tetragonal NaAg2PS4 (space group I-42m) by LDA => volume 20.9 Å3/atom
orthorhombic HfSn (space group Pnma) by PBEsol => volume 21.8 Å3/atom [observed: HfSn (P213): volume 21.88 Å³/atom (diffraction)]
double perovskite barium ferromolybdate by RPBE => volume 13.8 Å3/atom [observed: volume 13.13 Å³/atom (diffraction)]
NaLaZr2O6 (space group I-42m), +3% biaxial strain in the (001) plane by SevenNet-0 (machine-learned potential) => volume 14.6 Å3/atom
orthorhombic HfReS2Te2 (space group Imm2) by PET-MAD-S 1.6 (machine-learned potential) => volume 24.6 Å3/atom
Ge2SeTe (space group P4/mmm) by PET-MAD-S 1.6 (machine-learned potential) => volume 24.6 Å3/atom
Sc3CoBC3 (space group Cm), -0.75% uniaxial strain along [100] by LDA => volume 10.8 Å3/atom
YIn3N4 (space group Cmmm) by MACE-MPA-0 (machine-learned potential) => volume 13.5 Å3/atom
cubic Ta2MoIn (space group Fm-3m) by PBE => volume 18.2 Å3/atom
Sn2Ge2S7Se (space group P3m1), at 8 GPa by PBE+D3(BJ) => volume 18.4 Å3/atom
ZrSnSSe3 (space group P3m1) by LDA => volume 23.4 Å3/atom
Pr2O2S (space group P-3m1) by SevenNet-0 (machine-learned potential) => volume 19.3 Å3/atom
tetragonal HfSi5N8 (space group I-4), +1.6% [001] uniaxial strain by GFN1-xTB (tight binding) => volume 11.1 Å3/atom
trigonal Hf2As2S (space group P-3m1) by r2SCAN => volume 23.9 Å3/atom
orthorhombic BaPbRu2O6 (space group Imm2) by AM05 => volume 12.5 Å3/atom
monoclinic Mg3Zn5O8 (space group Cm), -1.5% [100] uniaxial strain by rigid-ion Morse (force field) => volume 11.7 Å3/atom